Simulation summary

We ran DFT (r2SCAN) on the (110) surface of TaCuZn2 (P4/mmm) (7.9 Å film) and found that its calculated band-gap energy is 0.00 eV.
When W7Co6 (R-3m) is calculated with r2SCAN+rVV10, the calculated band-gap energy is 0.00 eV.
We ran HSEsol on the Ag$_5$Sc$_4$Mg (110) surface (#123) (9.4 Å film) and found that its calculated band-gap energy is 0.00 eV.
When the GaZnAgTe$_3$ (010) surface (#8) (8.7 Å film) is calculated with HSE12, the calculated band-gap energy is 2.44 eV.
When the orthorhombic AlAgO$_2$ (100) surface (13.4 Å film) is calculated with rev-vdW-DF2, the calculated band-gap energy is 0.61 eV. In experiments on bulk AlAgO2 (Pna21), the band gap is 2.95 eV (powder).
We ran DFT (PBEsol) on orthorhombic GaLaO$_3$ and found that its calculated band-gap energy is 3.68 eV. As measured, it has a band gap of 4.4 eV.
We ran DFT (PBEsol) on the Ga$_2$Pd$_5$Ba (010) surface (#71) (10.6 Å film) and found that its calculated band-gap energy is 0.00 eV.
When the (11-20) surface of PtNiO2 (R-3m) (7.1 Å film) is calculated with hybrid DFT (HSE06) (remark: not the ground state), the calculated band-gap energy is 0.00 eV.
When Al$_5$PSb$_4$ (#82) is calculated with hybrid DFT (HSE06), the calculated band-gap energy is 1.77 eV.
We ran hybrid DFT (HSE06) on Sn$_2$CdPd$_3$Gd$_3$ (#38) and found that its calculated band-gap energy is 0.00 eV.
When the SnPdS (010) surface (#29) (12.2 Å film) is calculated with SCAN+rVV10 (remark: doubtful: this method may have relaxed the cell to another structure than the given one), the calculated band-gap energy is 0.52 eV.
When Zr$_2$TiHfS$_8$ (#5) is calculated with HSE06+D3, the calculated band-gap energy is 1.46 eV.
We ran HSE06+D3(BJ) on Ta$_3$Te$_2$Se$_4$ (#8) and found that its calculated band-gap energy is 0.00 eV.
We ran hybrid DFT (HSE06) on a (111) film of WMo (about 7 Å thick, with Nb for the outermost W) and found that its calculated band-gap energy is 0.00 eV.
We ran DFT-LDA on the SnNiCuAg (10$\bar{1}$0) surface (#166) (3.8 Å film) and found that its calculated band-gap energy is 0.00 eV.
When the KRbC$_2$ (010) surface (#62) (11.4 Å film) is calculated with HISS, the calculated band-gap energy is 4.09 eV.
We ran vdW-DF-C09 on a sheet of SnVS$_2$Se$_2$ (#10) (2 layers) and found that its calculated band-gap energy is 0.00 eV.
When a (10-10) film of Zr$_2$HfC$_3$ (about 11 Å thick ({211} on the underlying cubic axes), with Ge for the outermost C) is calculated with DFT (PBEsol), the calculated band-gap energy is 0.00 eV.
We ran hybrid DFT (HSE06) on the SnGa$_2$Au$_2$Sr (11$\bar{2}$0) surface (#164) (4.5 Å film) and found that its calculated band-gap energy is 0.00 eV.
When the Ti$_6$C$_5$ (110) surface (#12) (4.4 Å film) is calculated with DFT (r2SCAN), the calculated band-gap energy is 0.00 eV.
We ran r2SCAN+SOC on the (100) surface of Sr2Cu2Zn (Immm) (4.2 Å film) and found that its calculated band-gap energy is 0.00 eV.
When Pt$_4$Ni$_3$Co (#1) is calculated with HISS, the calculated band-gap energy is 0.00 eV.
When Cu5O8 (F-43m) is calculated with DFT (r2SCAN) (remark: doubtful), the calculated band-gap energy is 0.00 eV.
When the (010) surface of In4AlP2Sb3 (Imm2) (4.4 Å film) is calculated with DFT (r2SCAN), the calculated band-gap energy is 0.71 eV.